First-principles data

Compound  Space group  Case  Functional  Remark  Result  experiment
tetragonal Sn₆Co₄Sm  No. 121  (100) slab  r2SCAN+rVV10  -  WF 4.21 eV  -
monoclinic Ti₅HfC₄  No. 12  -  r2SCAN  -  E_form -0.81 eV/atom  -
rhombohedral Nb₂Ba₃O₈  No. 148  (0001) slab  r2SCAN  -  surface energy γ 0.63 J/m²  -
monoclinic InZn₂Sr₂  No. 15  (010) slab  r2SCAN  -  WF 3.04 eV  -
beta-CdP₂  -  nickel in an interstitial position  r2SCAN  with the framework broken  interstitial nickel binding energy -0.71 eV  -
MgSiO₃ post-perovskite  No. 63  -  HSE06  -  calculated VBM–CBM gap 7.03 eV  MgSiO3 (enstatite, Pbca): band gap 8.8 eV (300 K, normal-incidence specular reflectance)
triclinic Ga₇InO₁₂  No. 2  -  the study of doping limits (r2SCAN, against HSE06's band edges)  -  p-type Fermi level limit above E_v 0.94 eV  -
orthorhombic Be₁₅CdSe₈S₈  No. 42  -  r2SCANh  -  calculated VBM–CBM gap 3.42 eV  -
Ni3RhSi4  Pm  -  r2SCAN, from the Fermi surface  -  mean plasma frequency 4.24 eV  -
Ti2FeIrSb2  I-42d  -  r2SCAN  -  bulk modulus B_0 135 GPa  -
cubic Tc₂MoHf  No. 225  -  r2SCAN  -  bulk modulus B_0 247 GPa  -
orthorhombic GaCuMn  No. 74  -  r2SCAN  -  Wulff-averaged surface energy 1.34 J/m²; Wulff area fraction of the main facet family 35 %; flatness of the crystal's equilibrium form 1.271; elongation of the Wulff shape 1.01; sphericity of the equilibrium crystal shape 0.95; E_f of a 5 nm nanoparticle -0.017 eV/atom  -
orthorhombic SnBaS₃  No. 62  -  r2SCAN+rVV10  -  calculated E_g (direct) 1.36 eV  -
cubic TlAgY₂  No. 225  (211) slab  r2SCAN  -  WF 3.39 eV  -
Pb8Ti8O23  Pm  -  r2SCAN+U  -  magnetic moment 0.00 μB/atom  -
GdTiGe  I4/mmm  -  r2SCAN  -  maximum atomic magnetic moment μ_max 7.31 μ_B; saturation magnetization 1.63 T; absolute DOS spin polarization at E_F 40 %; energy by which FM order is favored over the best competing order 50 meV per magnetic atom  saturation moment per atom 2.333 μB (polycrystal, 10 K, saturation magnetisation)
ilmenite-type VMnO₃  No. 2  -  r2SCAN+U  -  V/N 10.6 Å^3/atom  -
Cu16Fe7ScSn8Se32  I-42m  (101) surface  r2SCAN  -  surface energy γ 0.48 J/m²  -
CoCu3Al4  P4/mmm  -  r2SCAN  -  volumetric mass density 5.93 g/cm³; energy relative to competing phases 21 meV/atom; cohesive energy per atom 4.15 eV/atom; DOS at the Fermi level 0.16 per eV per atom  -
tetragonal Nb₂Ti₅O₁₄  No. 136  neutral oxygen monovacancy  r2SCAN  -  ΔM_tot per vacancy 0.24 μ_B  -
tetragonal TiBa₂O₄  No. 139  -  r2SCAN+rVV10  -  shear modulus 59 GPa; Young's modulus E 152 GPa  -
rhombohedral VMn₇Li₁₆Te₈O₄₈  No. 146  -  r2SCAN+U  -  magnetic moment 0.28 μB/atom  -
tetragonal Ga₄GeAs₂Se  No. 121  (110) slab  r2SCAN+rVV10  -  surface energy γ 0.81 J/m²  -
monoclinic Nd₂Si₂O₇  No. 14  -  HSE06  4f levels left out  calculated E_g (direct) 6.37 eV  -